First-principles data

PET-OMat-S (machine-learned potential) gives PbSi3Ge4 (P3m1, no. 156) (remark: without LO-TO splitting) a highest-frequency Γ mode without LO–TO splitting of 447 cm^-1. PET-OMat-S (machine-learned potential) gives Mg2Co3Ni3C2 (magnesium cobalt nickel carbide) (Pmmm, no. 47) (remark: without LO-TO splitting) a highest-frequency Γ mode without LO–TO splitting of 694 cm^-1. GGA-PBE gives B2 AlSc (+4.5% isotropic strain within the (111) plane) (remark: without LO-TO splitting) a highest-frequency Γ mode without LO–TO splitting of 279 cm^-1. MACE-MPA-0 (machine-learned potential) predicts that CaCuNiP2 (calcium copper nickel phosphide) (I-4m2, no. 119) (remark: without LO-TO splitting) has a highest-frequency Γ mode without LO–TO splitting of 314 cm^-1. GGA-PBE predicts that ordered Hg0.5Zn0.5S (R3m, no. 160) (+1% isotropic strain within the (0001) plane) (remark: without LO-TO splitting) has a highest-frequency Γ mode without LO–TO splitting of 303 cm^-1. rigid-ion Morse (force field) predicts that CaZn5O6 (P3m1) (remark: without LO-TO splitting) has a highest-frequency Γ mode without LO–TO splitting of 707 cm^-1. PET-MAD-S 1.6+D3(BJ) (machine-learned potential) predicts that tetradymite-type Sb2SeTe2 (uniaxially strained by +3% along [11-20], zero transverse strain) (remark: without LO-TO splitting) has a highest-frequency Γ mode without LO–TO splitting of 181 cm^-1. Experimentally, unstrained Sb2SeTe2 (rhombohedral tetradymite-type, R-3m) has a highest zone-centre phonon of 168 cm⁻¹ (300 K, polarised micro-Raman). GGA-PBE gives KLiTa2O6 (R32) (remark: without LO-TO splitting) a highest-frequency Γ mode without LO–TO splitting of 903 cm^-1. GGA-PBE gives ordered TlCl0.5I0.5 (P4/mmm, no. 123) (remark: without LO-TO splitting) a highest-frequency Γ mode without LO–TO splitting of 67 cm^-1. r²SCAN+rVV10 predicts that Ba2AlNbO6 (barium aluminum niobium oxide) (Fm-3m, no. 225) (remark: without LO-TO splitting) has a highest-frequency Γ mode without LO–TO splitting of 770 cm^-1. PET-OMAD-S (machine-learned potential) predicts that InAuAl2P4 (indium gold aluminum phosphide) (Pmm2, no. 25) (remark: without LO-TO splitting) has a highest-frequency Γ mode without LO–TO splitting of 427 cm^-1. GGA-PBE gives ordered ZnSe0.5Te0.5 (R3m, no. 160) (remark: without LO-TO splitting) a highest-frequency Γ mode without LO–TO splitting of 199 cm^-1. DFT-LDA gives SnF2 (tin fluoride) (Fm-3m, no. 225) (remark: without LO-TO splitting) a highest-frequency Γ mode without LO–TO splitting of 236 cm^-1. PET-OMat-S+D3(BJ) (machine-learned potential) gives TaNbP2 (Imm2) (+1% biaxial strain in the (100) plane) (remark: without LO-TO splitting) a highest-frequency Γ mode without LO–TO splitting of 393 cm^-1. BLYP gives cubic WO3 (remark: without LO-TO splitting) a highest-frequency Γ mode without LO–TO splitting of 563 cm^-1. r2SCAN meta-GGA predicts that a 2D form of AlSb (aluminum antimonide) (remark: without LO-TO splitting) has a highest-frequency Γ mode without LO–TO splitting of 315 cm^-1. GGA-PBEsol predicts that Na2MgSe2 (Ibam) (+2.4% uniaxial strain along [001]) (remark: without LO-TO splitting) has a highest-frequency Γ mode without LO–TO splitting of 345 cm^-1. Stillinger-Weber (force field) gives Cd4HgTe5 (Imm2) (remark: without LO-TO splitting) a highest-frequency Γ mode without LO–TO splitting of 202 cm^-1. GGA-PBEsol gives L12 Ni3Fe (Pm-3m) (remark: without LO-TO splitting) a highest-frequency Γ mode without LO–TO splitting of 287 cm^-1. MACE-MPA-0 (machine-learned potential) predicts that FeCoNi6 intermetallic (P4/mmm, no. 123) (remark: without LO-TO splitting) has a highest-frequency Γ mode without LO–TO splitting of 264 cm^-1. r²SCAN+D4 predicts that B2 MgAu (Pm-3m) (remark: without LO-TO splitting) has a highest-frequency Γ mode without LO–TO splitting of 207 cm^-1. GGA-PBE gives Ge11C (P3m1, no. 156) (remark: without LO-TO splitting) a highest-frequency Γ mode without LO–TO splitting of 584 cm^-1. PET-OMat-S (machine-learned potential) predicts that α-Zn3P2 (remark: without LO-TO splitting) has a highest-frequency Γ mode without LO–TO splitting of 338 cm^-1. In experiments on it, the highest zone-centre phonon is 362 cm⁻¹ (Raman scattering). GGA-PBEsol gives spinel Al2CdO4 (-0.8% axial strain in the [001] direction) (remark: without LO-TO splitting) a highest-frequency Γ mode without LO–TO splitting of 765 cm^-1.